First-principles data

wurtzite ZnO, uniaxial strain ε = +0.75% along [11-20] by Tersoff (force field) -> average volume per atom 11.8 Å³ per atom; vs observed: unstrained ZnO (P63mc): volume 11.90 Å³/atom (298 K, diffraction)
Hf3Nb5N8 (space group Fmm2) by MACE-MPA-0 (machine-learned potential) -> average volume per atom 11.1 Å³ per atom